Compound, Symmetry, System, Method, Remark, Result, experimental value
CdZnSi₂SbP₃, No. 1, -, hybrid DFT (HSE06), -, calculated smallest direct gap 1.598 eV, -
Rb-Ba-Hg-Bi compound RbBaHgBi, No. 216, -, DFT (r2SCAN), -, lowest optical phonon at the zone centre (negative if imaginary) 36.12 cm⁻¹; mean lattice thermal conductivity at 300 K 0.428 W/(m K); mean lattice thermal conductivity at 300 K with a single isotope of each element 0.428 W/(m K), -
Cu3In2Te2, R-3m, -, vdW-DF3-opt1, -, calculated band gap 0.0 eV, -
Sc₃Sb₂Se, No. 71, uniaxial [100] strain of -3.6%, DFT-PBEsol, -, volume 23 Å³/atom, -
CoMo3, Immm, -0.5% uniaxial strain along [001], r²SCAN+rVV10, -, net moment 0.5 μB/atom, -
Ag-Pd-Sn compound AgPdSn, No. 38, -, DFT-PBEsol, -, "density of states within about 0.4 eV of the Fermi level 0.302 states/eV per atom; highest zone-centre vibration of the computed cell 198.6 cm⁻¹; Drude plasma energy (mean over directions) 6.280 eV; resistivity times mean free path, ρλ (mean over directions) 12.87 10⁻¹⁶ Ω m²", -
zircon-type LuVO4, I41/amd, +2.4% biaxial strain in the (001) plane, hybrid DFT (HSE06), -, "calculated smallest direct gap 4.636 eV; energy relative to the unstrained cell 10.91 meV/atom; mean in-plane stress, positive in tension 5.350 GPa", unstrained LuVO4 (I41/amd): band gap = 3.79 eV (normal-incidence reflectance maximum)
CdTa2O6, C2/m, -, hybrid DFT (HSE06), doubtful: it includes the strain energy of another functional's geometry, energy of formation -2.6 eV/atom, -
Ca₄TeO₃, No. 221, -, DFT-PBEsol, -, mean electron mass 0.45 m_e, -
Ta-Pd compound Ta₅Pd₂, No. 139, -, DFT (r2SCAN), -, calculated band gap 0.0 eV, -
Sn₂GeSTe₂, No. 156, -, DFT (r2SCAN), -, calculated band gap 0.4 eV, -
Cr-Ag compound CrAg₅, No. 65, -, DFT-PBEsol, -, energy of formation 0.2 eV/atom, -
BeCdHgTe₃ (beryllium cadmium mercury telluride), No. 8, -, hybrid DFT (HSE06), -, calculated band gap 1.5 eV, -
Cr₂Ta₂C₃ (chromium tantalum carbide), No. 12, -, optB86b-vdW, -, density of states within about 0.2 eV of the Fermi level 0.487 states/eV per atom, -
Ga4Cd, C2/m, -, BLYP, doubtful: it relaxed to a cell whose proportions differ from the given one's by over 8%, volume 24 Å³/atom, -
AlB₂P₃, No. 156, uniaxial [0001] strain of -0.75%, hybrid DFT (HSE06), -, lattice constant a 3.397 Å; lattice constant c 8.529 Å; density 2.757 g/cm³; mean distance to the nearest neighbour 2.016 Å; shortest distance from Al to its first shell of neighbours 2.223 Å; longest distance from Al to its first shell of neighbours 2.354 Å, -
InBiO₃ (indium bismuth oxide), No. 148, at 2 GPa, DFT (r2SCAN), -, lattice constant a 5.816 Å; lattice constant c 14.38 Å; density 8.796 g/cm³; mean distance to the nearest neighbour 2.179 Å; mean distance from the In site to its 6 nearest neighbours 2.200 Å, -
InGa₃P₂Sb₂, No. 156, "biaxial ε∥ = -1.5%, (0001) plane", PET-OMat-S (machine-learned potential), -, volume 26 Å³/atom, -
Mg4IrPtAl2, P-6m2, -, hybrid DFT (HSE06), doubtful: it includes the strain energy of another functional's geometry, energy of formation -0.7 eV/atom, -
CaPb2SnTe4, P4/mmm, +2.4% biaxial strain in the (001) plane, DFT-PBEsol, -, "energy relative to the unstrained cell 13.55 meV/atom; mean in-plane stress, positive in tension 2.598 GPa", -
Hf2CrMn3, R-3m, -, DFT (r2SCAN), doubtful, density of states within about 0.2 eV of the Fermi level 0.618 states/eV per atom; spin polarisation near the Fermi level 2.06 %; largest spin moment on one atom 2.749 μB, -
PbCd₄Se₅ (lead cadmium selenide), No. 44, -, DD-r²SCANH, -, calculated band gap 2.2 eV, -
LaPtGe₂Al, No. 107, -, hybrid DFT (HSE06), -, lowest optical phonon at the zone centre (negative if imaginary) 78.62 cm⁻¹, -
LaSc₂AlN₄ (lanthanum scandium aluminum nitride), No. 47, -, DFT-PBEsol, -, energy of formation -1.5 eV/atom, -
Zr-Ru-In compound Zr₂RuIn, No. 123, with the lattice vectors of Zr₂FeIn, hybrid DFT (HSE06), doubtful: it relaxed to a cell whose proportions differ from the given one's by over 8%, calculated band gap 0.0 eV, -
Al₄Si₄Te₃S, No. 6, -, rVV10, -, calculated band gap 0.9 eV, -
Hf-Nb-In-Sn compound Hf₄Nb₄InSn, No. 65, -, HSE12s, -, volume 20 Å³/atom, -
Sr-Ca-Al compound Sr₂CaAl₃, No. 123, -, SevenNet-0 (machine-learned potential), -, volume 29 Å³/atom, -
CoAs₂ (cobalt arsenide), No. 14, uniaxial [010] strain of -0.5%, DFT-PBEsol, -, "energy relative to the unstrained cell 0.392 meV/atom; uniaxial stress, positive in tension -1.681 GPa", -
Mg-Ti-Pt compound MgTi₂Pt₃, No. 123, -, DFT (r2SCAN), -, lowest optical phonon at the zone centre (negative if imaginary) 64.78 cm⁻¹, -
AlTe, R3m, at 4 GPa, HSE06+D3(BJ), -, calculated band gap 1.0 eV, -
MgCdPt2O6, R3, -, DFT-PBEsol, doubtful, static permittivity 15, -